DFT results

Formula  Symmetry  System  Method  Remark  Result  experimental value
GdBN<sub>2</sub>(01-12) surface  R-3c  -  band alignment (HSE06, as a correction to r²SCAN+rVV10)  about 1.5 eV less on a face of like energy  barrier for electrons from InP by HSE06 at the most stable face 3.54 eV  -
lithium zinc chloride (LiZnCl<sub>3</sub>)  Cmc2<sub>1</sub>  V<sub>Zn</sub><sup>0</sup>, in the zinc-rich limit  r2SCAN  -  formation energy 5.14 eV  -
ZnGa<sub>2</sub>GeN<sub>4</sub>  Pmn2<sub>1</sub>  -  evGW0  -  calculated band gap 3.67 eV  ZnGa2GeN4 (alloy, P63mc): band gap = 3.02 eV
intermetallic RbAc<sub>3</sub>Pt<sub>8</sub>  R3m  -  r2SCAN  -  density 15.33 g/cm³; energy above competing phases 48 meV/atom; cohesive energy 5.64 eV/atom; states at Fermi level 0.66 per eV per atom  -
Y2Zn17  R-3m  -  the RPA on the volume (on r²SCAN's orbitals)  -  volume by the RPA 15.81 Å³ per atom  volume = 16.07 Å³/atom (diffraction)
C14 Laves phase TiFe<sub>2</sub>  -  -  r2SCAN  -  volume 13.3 Å³ per atom  volume = 13.00 Å³/atom (diffraction)
romarchite (tin(II) oxide)  -  -  HSE06  -  volume 18.1 Å³ per atom  volume = 17.48 Å³/atom (diffraction)
KAl(SO4)2  P-3m1  -  an optimally tuned hybrid (PBE-based)  -  calculated excess of the least direct gap over the band gap, by the optimally tuned hybrid 0.06 eV; tuned share of exact exchange at short range 42.8 %; spread of the Wannier function that it's tuned on 3.00 Å²  -